Computed values

tetragonal InAu5Al (P4/mmm, tetragonal) by DFT-PBEsol => ρ(300 K) 11 micro-ohm cm
NbRu7 (Cmm2) by DFT-PBEsol => ρ(300 K) 20 micro-ohm cm
tetragonal ordered TiSi0.5Sn0.5 (I-4m2, tetragonal) by DFT-PBEsol => ρ(300 K) 37 micro-ohm cm
hexagonal Hf4N2AsTe (P-6m2, hexagonal) by DFT-PBEsol => ρ(300 K) 30 micro-ohm cm
kotulskite (PdTe) (P6_3/mmc, hexagonal), +2.4% biaxial strain in (10-10), no Poisson relaxation by DFT (r2SCAN) => ρ(300 K) 37 micro-ohm cm [experiment: unstrained PdTe (NiAs-type hexagonal, P63/mmc): resistivity = 61.7 μΩ cm (single crystal, 300 K, four-probe resistivity)]
ScZr3O (Pm-3m) by DFT-PBEsol => ρ(300 K) 37 micro-ohm cm
trigonal NbTa3CN3 (P3m1, trigonal) by DFT-PBEsol => ρ(300 K) 21 micro-ohm cm
tetragonal BaAlAu2Zn (I-4m2, tetragonal) by DFT (r2SCAN) => ρ(300 K) 34 micro-ohm cm
orthorhombic Ru3Cu (Pmmm, orthorhombic) by DFT-PBEsol => ρ(300 K) 21 micro-ohm cm
tetragonal ScZn2Al (P4/mmm, tetragonal), keeping the ScZn2Ga lattice by DFT (r2SCAN) => ρ(300 K) 14 micro-ohm cm
orthorhombic NbWVC3 (Amm2, orthorhombic) by DFT-PBEsol => ρ(300 K) 57 micro-ohm cm
orthorhombic AuCuSb2 (Amm2, orthorhombic) by DFT (r2SCAN) => ρ(300 K) 14 micro-ohm cm
tetragonal Y4ZnGa3 (P4/mmm, tetragonal) by DFT (r2SCAN) => ρ(300 K) 30 micro-ohm cm
orthorhombic Si7C (Amm2, orthorhombic), -3% biaxial strain parallel to (010) by DFT (r2SCAN) (remark: doubtful) => ρ(300 K) 45 micro-ohm cm
trigonal Ga2NAs (P3m1, trigonal), +0.5% biaxial strain parallel to (0001) by DFT-PBEsol => ρ(300 K) 43 micro-ohm cm
tetragonal RuIrCu (P4/nmm, tetragonal) by DFT-PBEsol => ρ(300 K) 14 micro-ohm cm
TaV2 (I4/mmm) by DFT-PBEsol => ρ(300 K) 29 micro-ohm cm
tetragonal ordered Hf0.5Zr0.5Rh3 (P4/mmm, tetragonal), keeping the HfNbRh6 lattice by DFT (r2SCAN) => ρ(300 K) 10 micro-ohm cm
orthorhombic ZrNbCN (Pmma, orthorhombic) by DFT-PBEsol => ρ(300 K) 23 micro-ohm cm
hexagonal Hf3ZrTi2N6 (P-6m2, hexagonal) by DFT (r2SCAN) => ρ(300 K) 24 micro-ohm cm
tetragonal BaCu2B2 (I4/mmm, tetragonal) by DFT (r2SCAN) => ρ(300 K) 17 micro-ohm cm
monoclinic Ta2WTiC2 (Pm, monoclinic) by DFT-PBEsol => ρ(300 K) 34 micro-ohm cm
tetragonal ZnCo3Al2 (P4/mmm, tetragonal) by DFT-PBEsol => ρ(300 K) 5 micro-ohm cm
orthorhombic NbMo5 (Cmmm, orthorhombic) by DFT (r2SCAN) => ρ(300 K) 6 micro-ohm cm
Ti2AlN MAX phase by DFT-PBEsol => ρ(300 K) 18 micro-ohm cm [experiment: resistivity = 34.3 μΩ cm (211 MAX phase, 300 K, sample b, residual resistivity ratio 2.8)]
Pt5Cu (P4/mmm) by DFT (r2SCAN) => ρ(300 K) 14 micro-ohm cm
rhombohedral BaRuAs2 (R-3m, rhombohedral) by DFT-PBEsol => ρ(300 K) 49 micro-ohm cm
monoclinic TaVW2 (P2/m, monoclinic), keeping the TaNbW2 lattice by DFT-PBEsol => ρ(300 K) 12 micro-ohm cm
NbO (Pm-3m) by DFT (r2SCAN) => ρ(300 K) 18 micro-ohm cm [experiment: resistivity = 21 μΩ cm (295 K)]
trigonal ZnLaNi2As2 (P-3m1, trigonal) by DFT (r2SCAN) => ρ(300 K) 73 micro-ohm cm
orthorhombic Sc3Zr (Cmmm, orthorhombic) by DFT-PBEsol => ρ(300 K) 63 micro-ohm cm
cubic AgCu4In (F-43m, cubic) by DFT (r2SCAN) => ρ(300 K) 8 micro-ohm cm